Computed values

compound; symmetry; case; experiment; theory; remark; V/N [Å^3/atom]
CH8N4O4S; P-1; -; -; MACE-MPA-0+D3(BJ) (machine-learned potential); -; 10
monoclinic C₁₀H₁₂N₂; P2₁/c; at a pressure of 1 GPa; C10H12N2 (P21/c) at ambient pressure: volume 9.28 Å³/atom (298 K, diffraction); PET-OMat-S+D3(BJ) (machine-learned potential); -; 8
cubic Al1 Lu1 Pt2; Fm3̄m; -; -; PBEsol; -; 17
tetragonal As4 B1 Ga1 In2; I4̄2m; -; -; PBEsol; -; 23
trigonal Ba1 Mn2 O8; P3̄m1; -; -; r2SCAN+D3(BJ); -; 16
cubic Po1 Y1; Fm3̄m; -; volume 30.53 Å³/atom (diffraction); SOGGA11; -; 32
triclinic K2 S7 Se1 Sn4; P1; under biaxial strain of +1% in the (010) plane; -; PET-OMAD-S (machine-learned potential); -; 30
monoclinic Ag1 Al1 Cd2 Se4; Cm; uniaxial strain ε = -1.5% along [100]; -; PET-OMat-S (machine-learned potential); -; 28
rhombohedral Ge1 Si5 Sn4; R3m; under biaxial strain of -0.5% in the (101̄0) plane; -; PBEsol; -; 26
hexagonal Ge3 Y5; P6₃/mcm; -; -; PBEsol; -; 24
orthorhombic Ag7 Ga1; Pmmm; -; -; GFN1-xTB (tight binding); -; 19
orthorhombic C₄H₉NS₃; P2₁2₁2₁; -; -; r2SCAN+D3(BJ); -; 12
triclinic Cu1 O6 V2; P1̄; under biaxial strain of -0.8% in the (001) plane; -; PBEsol; -; 13
orthorhombic At1 Cl3 Si1; Pmn2₁; -; -; PET-MAD-S 1.6+D3(BJ) (machine-learned potential); -; 33
triclinic Nb1 O10 V3; P1; -; -; PBEsol; -; 12
rhombohedral Al2 Cr2 N5 V1; R3m; -; -; PBEsol; doubtful; 9